Calculated properties

Crystal, Symmetry, Case, experimental value, Method, Remark, Result
HfTiN₂O, I4mm, -, -, r2SCAN, -, computed band-gap energy 1.4 eV
GaAl₂P₃, I4̄m2, -, -, r2SCAN, without LO-TO splitting, maximum zone-center phonon frequency (no LO-TO splitting) 460 cm⁻¹
YInS₃, Cmc2₁, -, -, HSE06+D3(BJ), -, volume 25 Å³ per atom
potassium lanthanum sulfide (KLaS₂), R3̄m, uniaxial [11̄00] strain of +1.5%, "KLaS2 (R-3m): optical gap 3.82 eV (at room temperature, from the photoluminescence excitation spectrum, on a lightly Eu-doped single crystal)", HSE06, -, computed band-gap energy 3.5 eV
Ca2Pd4SiGeSb2, Amm2, -, -, HSE06, -, E_form -0.8 eV per atom
Na₂ThP₂, P3̄m1, -, -, LDA+SOC, -, E_form -0.8 eV per atom
CaYIr4, F-43m, -, -, HSE06, without LO-TO splitting, maximum zone-center phonon frequency (no LO-TO splitting) 231 cm⁻¹
Pt2Cu5Ni, I4/mmm, "+2% biaxial strain in the (100) plane, other dimensions held", -, HSE06, "doubtful: the average over energy may be far from the value at the Fermi level itself, and can even change the other way", average DOS within approximately ±0.2 eV of the Fermi level 0.370 states/eV per atom
NaCaSeCl, R3m, -, -, PBEsol, -, static dielectric constant ε_0 9
NaLi2AsBr6, R-3, -, -, r2SCAN, without LO-TO splitting, maximum zone-center phonon frequency (no LO-TO splitting) 287 cm⁻¹
Hf₄SnPbAs₆, I4̄2m, -, -, HSE06, -, volume 20 Å³ per atom
Sb2Te2Se, P21/m, -, -, r2SCAN, -, E_form -0.1 eV per atom
Rb₄KH₅, R3̄m, -, -, LDA, without LO-TO splitting, maximum zone-center phonon frequency (no LO-TO splitting) 776 cm⁻¹
brownmillerite C2A, -, -, -, AM05, -, computed band-gap energy 3.7 eV
Sc2Co3Ga, R-3m, +1% uniaxial strain along [1-100], -, PET-OMat-S (machine-learned potential), without LO-TO splitting, maximum zone-center phonon frequency (no LO-TO splitting) 333 cm⁻¹
RbCa2O6I, R-3, -, -, SevenNet-l3i5 (machine-learned potential), -, bulk modulus K 61 GPa